Calculated properties

Crystal & Symmetry & Case & Functional & Electron-phonon resistivity at 300 K [micro-ohm cm] & measured \\
\hline
fcc Ag & - & - & r²SCAN & 1.8 & resistivity 1.59 μΩ cm (bulk) \\
Sc₂ZrGa & P4/mmm, No. 123 & - & r²SCAN & 46.0 & - \\
PdAu₂In & P4/mmm, No. 123 & - & PBEsol & 12.5 & - \\
Ti₂Ta₂N₃ & I4/mmm, No. 139 & - & r²SCAN & 42.3 & - \\
BaCd₄La & F-43m, No. 216 & - & r²SCAN & 45.9 & - \\
LaGa₂ & Fd-3m, No. 227 & - & PBEsol & 66.1 & - \\
ZnAg₅ & P4/mmm, No. 123 & - & PBEsol & 3.1 & - \\
Nb₂Pd & P4/nmm, No. 129 & - & PBEsol & 21.4 & - \\
TaV₃Si₂C₂ & P3m1, No. 156 & on the lattice of TaV3Ga2C2 & r²SCAN & 36.4 & - \\
Mg₂ScCu & I4/mmm, No. 139 & - & r²SCAN & 20.4 & - \\
LaPtNiAl & R3m, No. 160 & - & r²SCAN & 21.2 & - \\
YAu2Mg2 & I4/mmm & - & r²SCAN & 13.8 & - \\
BaPt₂Zn₃ & P6/mmm, No. 191 & - & r²SCAN & 18.0 & - \\
Ti2AlN & P63/mmc & +3.38% shear strain between [0001] and [11-20] & r²SCAN & 19.3 & unstrained Ti2AlN (P63/mmc): resistivity 39 μΩ cm (295 K) \\
Mg2Zr2Au2AgZn & P-4m2 & - & PBEsol & 20.8 & - \\
SrNiGaGe₂ & I4mm, No. 107 & on the lattice of SrNiSnGe2 & r²SCAN & 25.9 & - \\